First-principles data

Q: What does TPSS give for rock-salt CaO in Fm-3m (at 6 GPa)?
A: The volume per atom is 13.3 Å^3/atom.
As measured, CaO (Fm-3m) at ambient pressure has a volume of 13.92 Å³/atom (298 K, diffraction).

Task: estimate the PBE result for tetragonal IrO4Sr2 in No. 139.
Answer: volume per atom 14.2 Å^3/atom
Experimentally, IrO4Sr2 (I41/acd) has a volume of 13.89 Å³/atom (diffraction).

Task: estimate the r²SCAN result for rhombohedral Si8Sr3Y in No. 155.
Answer: volume per atom 22.6 Å^3/atom

Q: What does PET-MAD-S 1.6 (machine-learned potential) give for TlPbI3 in Pm-3m (at 6 GPa)?
A: The volume per atom is 40.0 Å^3/atom.
Measurements on TlPbI3 (Cmcm) at ambient pressure find a volume of 40.81 Å³/atom (diffraction).

Q: What does SevenNet-l3i5+D3(BJ) (machine-learned potential) give for rhombohedral ordered In0.5Ga0.5Se in No. 160 ((0001) in-plane biaxial strain of -2.4%)?
A: The volume per atom is 26.0 Å^3/atom.

Q: What does r²SCAN give for cubic ordered Ba0.75Ca0.25 in No. 225?
A: The volume per atom is 58.9 Å^3/atom.

Task: estimate the SevenNet-l3i5 (machine-learned potential) result for AlB2-type ScB2 in P6/mmm (+1% uniaxial strain along [11-20]).
Answer: volume per atom 10.1 Å^3/atom
As measured, unstrained ScB2 (P6/mmm) has a volume of 10.08 Å³/atom (diffraction).

Q: What does LAK give for rhombohedral ordered Al0.5Ga0.5N in No. 166?
A: The volume per atom is 8.9 Å^3/atom.

Task: estimate the MACE-MPA-0 (machine-learned potential) result for Pb3ZrTi2O9 in Cmmm (at 2 GPa).
Answer: volume per atom 13.2 Å^3/atom

Q: What does r²SCAN give for rhombohedral Ag in No. 166 (external pressure of 2 GPa)?
A: The volume per atom is 17.0 Å^3/atom.
In experiments on Ag (Fm-3m) at ambient pressure, the volume is 17.06 Å³/atom (diffraction).

Task: estimate the MACE-MPA-0+D3(BJ) (machine-learned potential) result for orthorhombic KLaO6Ti2 in No. 38 (uniaxial [001] strain of -2%) (remark: doubtful).
Answer: volume per atom 11.9 Å^3/atom

Q: What does PET-OMat-S (machine-learned potential) give for In2B2P3As in Pm?
A: The volume per atom is 18.6 Å^3/atom.